First-principles data

crystal; space group; case; method; remark; result; expt.
CaInP; P3m1, No. 156; -; N12; -; harmonic mean of the directional hole effective masses 0.305 m_0; -
anti-CdI2-type dititanium oxide; P-3m1, No. 164; +3% [11-20]/[1-100] shear strain; DFT (PBEsol); -; softest optical mode frequency at q = 0 (negative if unstable) 150.6 1/cm; -
Mg2BeHgZn2Te6; C2, No. 5; -; r2SCAN meta-GGA; -; "harmonic mean of the directional hole effective masses 0.323 m_0; highest Γ-point phonon frequency of the simulation cell 419.5 1/cm; enthalpy of mixing ΔH_mix from the Imm2 end members MgHgZnTe3 and MgBeZnTe3 -7.014 meV per atom"; -
In2SnTe; I-42d, No. 122; -; HSE06 hybrid DFT; -; calculated Eg (direct) 0.231 eV; -
AuAg4In; P2/m, No. 10; -; DFT (PBEsol); -; density of states within about 0.4 eV of the Fermi energy 0.306 states/eV per atom; -
Sr2Sb2O7 (strontium pyroantimonate); Imma, No. 74; biaxially strained by -1.6% in the (001) plane; r2SCAN meta-GGA; -; total (electronic + ionic) dielectric constant 13.4; -
V4IrAu; P4/mmm, No. 123; -; DFT (PBEsol); -; softest optical mode frequency at q = 0 (negative if unstable) 67.56 1/cm; -
rhombohedral potassium niobate; -; ε_[11-20] = +1.5%, uniaxial; DFT-LDA; -; V/N 12.5 Å^3/atom; unstrained KNbO3 (P4mm): volume = 12.98 Å³/atom (diffraction)
Ba2SrCl6; P-62m, No. 189; -; AM05; -; harmonic mean of the directional hole effective masses 1.242 m_0; -
Au3TaS4; P-43m, No. 215; -; HSE06 hybrid DFT; -; calculated Eg (direct) 2.158 eV; -
RuFeO3; Amm2, No. 38; -; DFT (PBEsol); not the ground state; V/N 11.5 Å^3/atom; -
wurtzite InN; P63mc; -1.5% uniaxial strain along [1-100]; r2SCAN meta-GGA; -; "strain energy 1.837 meV per atom; uniaxial tensile stress (negative in compression) -2.340 GPa"; -
Cu2ZnSiSSe3; Cm, No. 8; +1.6% (001) biaxial strain, out-of-plane dimension fixed; HSE06 hybrid DFT; without LO-TO splitting; maximum zone-center phonon frequency (no LO-TO splitting) 456 1/cm; -
ZnO; F-43m; -0.8% uniaxial strain along [110]; r2SCAN meta-GGA; without LO-TO splitting; maximum zone-center phonon frequency (no LO-TO splitting) 396 1/cm; ZnO (P63mc): highest zone-centre phonon = 552 cm⁻¹ (the silent B1 mode, at 10 K, by inelastic neutron scattering, on a single crystal)
TaW5Mo2; I4/mmm, No. 139; -; SCAN+rVV10; -; formation enthalpy -0.06 eV/atom; -
GaBP2; R3m, No. 160; biaxially strained by +0.5% in the (10-10) plane; r2SCAN meta-GGA; -; "lattice constant c 17.70 angstrom; crystallographic density Dx 3.711 g/cm3; ⟨dNN⟩ 2.078 angstrom; shortest Ga–neighbor distance in the first coordination shell 2.255 angstrom; largest Ga–ligand distance in the first coordination shell 2.348 angstrom; strain component in the direction normal to (10-10) -0.243 %"; -
ZrTiC; Pmmn, No. 59; -; PET-MAD-S 1.6 (machine-learned potential); -; formation enthalpy -0.74 eV/atom; -
Ag2Au2SnSb; P4mm, No. 99; -; DFT (PBEsol); -; bulk modulus 102 GPa; -
Ge2As2O; Cmc21, No. 36; -; DFT (PBEsol); -; "harmonic mean of the directional hole effective masses 0.382 m_0; G_Hill 20.47 GPa; Young's modulus (Voigt–Reuss–Hill average) 49.51 GPa; ν (Hill average) 0.210; vL (polycrystal) 3.363 km/s"; -
Ti3RuCoCu; P4mm; -; MS0; -; density of states within about 0.4 eV of the Fermi energy 0.827 states/eV per atom; -
Ta4V3; P6/mmm, No. 191; -; SevenNet-l3i5 (machine-learned potential); -; softest optical mode frequency at q = 0 (negative if unstable) 43.88 1/cm; -
TiAl3N4; Pm-3m, No. 221; -; PBEsol+DMFT; -; "largest paramagnetic-state d-shell local moment at long times 0.182 μB; max. d-shell μ_inst 1.447 μB; quasiparticle mass renormalization 1.338"; -
MgLi2SiTe4; I-42m, No. 121; under uniaxial strain of +2% in the [100] direction, other dimensions fixed; DFT (PBEsol); -; total (electronic + ionic) dielectric constant 8.7; -
Ga2Te5; I4/m; +2.4% shear strain between [001] and [110]; MGGAC; -; calculated bandgap energy 1.77 eV; Ga2Te5 (I4/m): smallest direct gap = 1.36 eV (film, optical absorption corrected for scattering)